| Compound | Symmetry | Case | experiment | Method | Remark | Result |
|---|---|---|---|---|---|---|
| NbPdZn2 intermetallic | P4/mmm | (110) surface plane, t_film = 4.1 Å | - | HSE06 | - | calculated bandgap energy 0.00 eV |
| barium tantalum ruthenium arsenide (BaTaRuAs2) | I-4m2 | Sn atom occupying an As lattice site (Sn_As), 1-in-10 replacement | - | HSE06 | - | substitution energy E_sub 1.64 eV |
| Ag4Sn2Se5 | R-3m | (10-11) surface, 7.2 Å film | - | HSE06 | - | work function φ 5.45 eV |
| Ca3Y intermetallic | P4/nmm | neutral missing Y atom (v_Y), in the calcium-rich limit, using a cell of 32 atoms | - | PBEsol | - | formation energy E_f 2.14 eV |
| Ta3NbC2N2 | P-6m2 | - | - | PET-OMat-S (machine-learned potential) | - | formation energy per atom -0.74 eV per atom |
| enargite-type Cu3PSe4 | - | Sn atom occupying a Cu lattice site (Sn_Cu) (site 1 of 2), 1-in-12 replacement | - | r²SCAN | - | a-axis lattice constant 8.085 Å; cell parameter along the b axis 6.590 Å; unit-cell parameter c 6.370 Å; avg. dopant–NN distance (4 neighbors) 2.843 Å; ΔV_atom/V_atom 4.010 % |
| ferroelectric orthorhombic ZrO2 | - | (110) surface plane, t_film = 7.3 Å | bulk ZrO2 (P21/c): band gap = 5.5 eV | HSE06 | - | calculated bandgap energy 5.22 eV |
| FeSO4 | Pmn21 | neutral missing O atom (v_O) (site 2 of 3), 24-atom simulation cell, with respect to the elemental phases | - | r²SCAN+rVV10 | not the ground state; doubtful: it includes the strain energy of another functional's geometry | formation energy E_f 2.79 eV |
| Sr3CoC3PN2 | Pm | - | - | HSE06 | - | electron effective mass 1.06 m₀ |
| lithium strontium phosphide (LiSrP) | P4/nmm | - | - | HSE06 | - | calculated width of the largest electronic gap close to E_F 1.531 eV; calculated energy separation between the highest filled and lowest empty states 1.531 eV |
| Ti5Ta intermetallic | P-62m | - | - | HSE06 | doubtful: it includes the strain energy of another functional's geometry | formation energy per atom 0.07 eV per atom |
| platinum boride (Pt3B2) | R-3c | Ga atom occupying a B lattice site (Ga_B), 1-in-16 replacement | - | PBEsol | - | density of states N(E) averaged over approximately E_F ± 0.4 eV 0.156 states/eV per atom |
| Zr3Ru2NiGa3 intermetallic | P-62m | (10-10) surface plane, t_film = 18.4 Å | - | r²SCAN | - | E_surf 2.11 J/m² |
| W3MoGeSi7 | Imm2 | - | - | PBEsol | - | density of states N(E) averaged over approximately E_F ± 0.4 eV 0.142 states/eV per atom |
| iron nickel boride (FeNiB2) | P21/m | - | - | PBEsol | - | a-axis lattice constant 3.928 Å; cell parameter along the b axis 3.015 Å; unit-cell parameter c 5.229 Å; density ρ 7.304 g/cm³; average nearest-neighbor distance 1.948 Å; lattice parameter β (conventional cell) 91.46 deg |
| Ba2OFAt | C2/m | K substituting for Ba (5-fold site), 1 in 12 | - | r²SCAN | - | a-axis lattice constant 14.35 Å; cell parameter along the b axis 4.421 Å; unit-cell parameter c 10.77 Å; avg. dopant–NN distance (5 neighbors) 2.675 Å; ΔV_atom/V_atom 0.054 % |
| V5Pt4Ni | P4/mmm | - | - | PET-OMat-S (machine-learned potential) | - | formation energy per atom -0.47 eV per atom |
| FrCsTeCl6 | F-43m | - | - | PBEsol | - | electron effective mass 0.63 m₀ |
| L21 TiCo2Si | - | - | formation enthalpy = -245.6 kJ/mol (powder, 298 K, high-temperature direct synthesis calorimetry) | r²SCAN | - | formation energy per atom -0.70 eV per atom |
| MoPd3 intermetallic | I4/mmm | (100) surface plane, t_film = 5.7 Å | - | PBEsol | - | work function φ 4.82 eV |
| Co2Ni7 intermetallic | P-31m | (11-20) surface plane, t_film = 6.4 Å | - | PBEsol | - | work function φ 4.87 eV |
| Ta4C2SeS3 | Pm | - | - | OFR2 | - | calculated bandgap energy 0.00 eV |
| In7AlP8 | Fmm2 | neutral Li interstitial, 32-atom cell, from the pure elements | - | r²SCAN+D4 | doubtful | formation energy E_f 0.25 eV |
| barium gold tin sulfide (BaAu2SnS4) | I222 | (010) surface plane, t_film = 3.8 Å | - | HSE06 | - | average nearest-neighbor distance 2.436 Å; film thickness (nucleus to nucleus) 2.596 Å; minimum distance between any two atoms 2.314 Å |
| PdAg15 intermetallic | P-6m2 | - | - | r²SCAN | - | density of states N(E) averaged over approximately E_F ± 0.4 eV 0.291 states/eV per atom |
| wurtzite InAs | P63mc | Nb atom occupying an In lattice site (Nb_In), 1-in-18 replacement | - | PBEsol | doubtful: the moment doesn't fit the electron count, so bands are partly filled on this k-mesh | total magnetic moment per cell 1.75 Bohr magnetons; maximum spin magnetic moment on a single atom 0.981 Bohr magnetons |
| Au3InAl | P21/m | (010) surface, 6.4 Å film | - | PBEsol | - | work function φ 4.59 eV |
| Mg8AuAl2 | Immm | - | - | r²SCAN+rVV10 | doubtful: it includes the strain energy of another functional's geometry | formation energy per atom -0.12 eV per atom |
| strontium tantalum oxide (SrTa2O6) | C2/m | - | - | HSE06 | - | minimum distance between any two atoms 1.812 Å |
| HfVS2Se2 | - | neutral Hf vacancy in a sheet, 36-atom cell, from the pure elements | - | LDA | doubtful: it includes the strain energy of another functional's geometry | formation energy E_f 5.64 eV |
| Bi3As5Se12 | Pm | - | - | PBEsol | doubtful: the cell and its end members may not have kept one structure | enthalpy of mixing ΔH_mix from the Pnma end members Bi2Se3 and As2Se3 28.02 meV per atom |
| HfWTi2O8 | Cmmm | (010) surface, 10.0 Å film | - | r²SCAN+D3(BJ)-ATM | - | work function φ 4.11 eV |